Simulation summary

Crystal & Symmetry & System & Functional & Remark & Result & experiment \\
\hline
Mg3Hg2ZnS6 & P3m1 & - & HISS+SOC & - & m_e* 0.24 m₀ & - \\
ordered In0.25Al0.75P0.25As0.75 & Pmm2 & at 4 GPa & HSE12s & - & calculated direct gap E_g,dir 1.917 eV & - \\
Y2Ni2Te & P-6m2 & -1% biaxial strain in the (0001) plane & SevenNet-0 (machine-learned potential) & - & elastic strain energy 1.713 meV/atom; mean in-plane normal stress in the tension-positive convention -1.208 GPa & - \\
RhAl3 & Pm-3n & - & rVV10 & without LO-TO splitting & highest-frequency Γ mode without LO–TO splitting 555 cm⁻¹ & - \\
OsRuFe2P8 & C2/m & -1% uniaxial strain along [001] & r2SCAN0 & - & calculated direct gap E_g,dir 2.334 eV & - \\
Cr8AlIn & P-1 & - & HISS & not the ground state; doubtful & calculated bandgap 0.00 eV & - \\
SrCaBi4O8 & Cm & -1.2% biaxial strain in the (100) plane & PET-OMAD-S+D3(BJ) (machine-learned potential) & without LO-TO splitting & highest-frequency Γ mode without LO–TO splitting 650 cm⁻¹ & - \\
Ga3AlN3Sb & R3m & - & PET-OMat-S (machine-learned potential) & - & volume per atom 15.3 Å3/atom & - \\
MgTiRhIn & F-43m & - & LAK & - & m_e* 1.17 m₀ & - \\
ordered ZnSe0.25S0.5Te0.25 & Cm & +1.2% uniaxial strain along [100] & DD-RSH-CAM & - & calculated bandgap 2.04 eV & - \\
CrPt & P4/mmm & - & MACE-MPA-0 (machine-learned potential) & not the ground state; without LO-TO splitting & highest-frequency Γ mode without LO–TO splitting 187 cm⁻¹ & - \\
Ge3Si & Pmma & -3% biaxial strain in the (010) plane & PBEsol & without LO-TO splitting & highest-frequency Γ mode without LO–TO splitting 410 cm⁻¹ & - \\
CuAu-type silver indium sulfide & - & - & r2SCAN+SOC & - & formation energy per atom -0.58 eV atom⁻¹ & - \\
NiGaGe & P4/nmm & - & PBEsol+DMFT & - & long-time d-shell moment in the paramagnet (maximum over sites) 0.028 Bohr magnetons; largest instantaneous d-shell magnetic moment 0.969 Bohr magnetons; quasiparticle mass enhancement 1.109 & - \\
InAl2N3 & I-4m2 & -3% uniaxial strain along [110] & PBEsol & without LO-TO splitting & highest-frequency Γ mode without LO–TO splitting 728 cm⁻¹ & - \\
BAl4As4Sb & Imm2 & - & HSE12 & - & calculated bandgap 1.33 eV & - \\
YHfB4 & Immm & - & SevenNet-0 (machine-learned potential) & - & lowest zone-center optical phonon frequency (negative if imaginary) 149.6 cm⁻¹ & - \\
MgSm2Y & P4mm & - & PET-OMat-S (machine-learned potential) & without LO-TO splitting & highest-frequency Γ mode without LO–TO splitting 200 cm⁻¹ & - \\
Ca2MnN2 & C2/m & - & r2SCAN+rVV10 & - & volume per atom 15.4 Å3/atom & - \\
Sc2O2Se & P-3m1 & -2% uniaxial strain along [0001] & PBEsol & - & calculated bandgap 1.15 eV & - \\
tetragonal barium peroxide & - & -3% biaxial strain in the (110) plane & r2SCAN & without LO-TO splitting & highest-frequency Γ mode without LO–TO splitting 938 cm⁻¹ & unstrained BaO2 (I4/mmm): highest zone-centre phonon 843 cm⁻¹ (powder, Raman) \\
Al5P3Se3 & Pmm2 & - & optB88-vdW & - & direction-averaged hole mass m_h (harmonic mean) 0.801 m₀ & - \\
Na2GeBr2Cl2 & Cmmm & - & HLE16 & doubtful & average high-frequency dielectric constant 2.954; n_avg (long-wavelength limit, mean over directions) 1.719 & - \\
Tl2LiIrCl6 & I4/m & - & SG4 & - & volume per atom 23.2 Å3/atom & - \\